Calculated properties

crystal	symmetry	system	functional	remark	result	experimental value
Ti-Fe-Sn compound Ti₃Fe₃Sn₂	P-6m2, No. 187	-	MACE-MPA-0 (machine-learned potential)	-	volume 16.2 Å³ per atom	-
AlB₅N₆	R32, No. 155	-	GFN1-xTB (tight binding)	-	volume 10.2 Å³ per atom	-
ordered W₀.₅Mo₀.₅Te₂	P-6m2, No. 187	-	PBE+D3(BJ)	-	mean electron mass 0.42 electron masses	-
VTaC2	P4/mmm	-	DFT-PBE	-	lowest optical phonon at the zone centre (negative if imaginary) 197.6 cm⁻¹	-
LiF	Fm-3m	-0.5% uniaxial strain along [001]	DFT-PBE	-	static permittivity 10.2	unstrained LiF (Fm-3m): static permittivity 9 (298 K)
ordered Ba₀.₅Sr₀.₅HfO₃	P4/mmm, No. 123	P4/mmm ordered phase, 33% dissimilar pairs	r2SCAN+rVV10	-	calculated band gap 4.23 eV	-
Na2MgSe2	Ibam	+2.4% uniaxial strain along [001], other dimensions held	DFT (LDA)	-	mean electron mass 0.20 electron masses	-
palladium	-	-	DFT-PBE	-	density 11.54 g/cm³; mean distance to the nearest neighbour 2.788 Å; lattice constant a 3.942 Å; mean distance from the Pd site to its 12 nearest neighbours 2.788 Å	density 12.02 g/cm³ (cubic, 293 K), a = 3.89 Å (fcc, 298 K)
ordered NiGe₀.₅Si₀.₅	Pmc2₁, No. 26	-1.2% (001) biaxial strain	rev-vdW-DF2	-	density of states within about 0.2 eV of the Fermi level 0.288 states/eV per atom; energy relative to the unstrained cell 2.215 meV/atom; mean in-plane stress, positive in tension -1.910 GPa	-
monoclinic molybdenum ditelluride	-	-	LAK	-	density of states within about 0.4 eV of the Fermi level 0.263 states/eV per atom	-
silver lithium copper telluride AgLiCu₂Te₂	P-3m1, No. 164	-	DFT-PBEsol	-	density of states within about 0.2 eV of the Fermi level 0.103 states/eV per atom	-
gallium aluminum arsenide Ga₅AlAs₆	R3, No. 146	+1.2% (0001) biaxial strain	DFT-PBE	-	volume 24.4 Å³ per atom	-
ordered AlSb₀.₂₅As₀.₅P₀.₂₅	P-42m, No. 111	at the lattice parameters of Ga₄SbAs₂P	DFT-PBE	-	mean distance to the nearest neighbour 2.478 Å; mean distance from the Al site to its 4 nearest neighbours 2.518 Å	-
ZrTiO4	I-4m2	-	GW (G₀W₀@PBE)	-	calculated smallest direct gap 4.162 eV	ZrTiO4 (alloy, Pbcn): band gap 3.65 eV (diffuse reflectance at room temperature)
CoNiSi4	P4/mmm	-	GFN1-xTB (tight binding)	-	volume 14.2 Å³ per atom	-
molybdenum iron cobalt phosphide MoFeCo₂P₂	P-62m, No. 189	+3% [0001] uniaxial strain	DFT (LDA)	-	net moment 0.38 μB per atom	-
cubic perovskite SRO	-	-	SevenNet-0 (machine-learned potential)	-	volume 12.6 Å³ per atom	SrRuO3 (Pnma): volume 12.08 Å³/atom (diffraction)
barium yttrium gallium telluride Ba₂YGaTe₅	Cmc2₁, No. 36	-	HSE06@PBE	-	calculated smallest direct gap 0.923 eV	band gap 1.08 eV (powder, diffuse reflectance)
rock-salt zirconium nitride	-	+1.6% (001) biaxial strain	DFT-PBEsol	-	density 7.219 g/cm³; mean distance to the nearest neighbour 2.263 Å; shortest distance from Zr to its first shell of neighbours 2.263 Å; longest distance from Zr to its first shell of neighbours 2.312 Å; strain normal to the (001) plane -0.565 %	unstrained ZrN (cubic, Fm-3m): density 7.3 g/cm³ (293 K)
Ta-Ir-Co-Al compound TaIrCoAl	P4mm, No. 99	-	DFT (LDA)	-	energy of formation -0.61 eV per atom	-
ordered W₀.₇₅Mo₀.₂₅SeTe	Pmm2, No. 25	+3% (010) biaxial strain	PBE0@PBE	-	calculated band gap 1.56 eV	-
InHgH₂O₂	C2, No. 5	-	DFT-PBEsol	-	calculated band gap 0.00 eV	-
AsTe	Fm-3m, No. 225	-	DFT (LDA)	doubtful	density of states within about 0.2 eV of the Fermi level 0.528 states/eV per atom; mean Fermi velocity 14.91 10⁵ m/s	-
vanadium dioxide	I4/m, No. 87	at a pressure of 10 GPa	DFT-PBE	-	net moment 0.33 μB per atom	-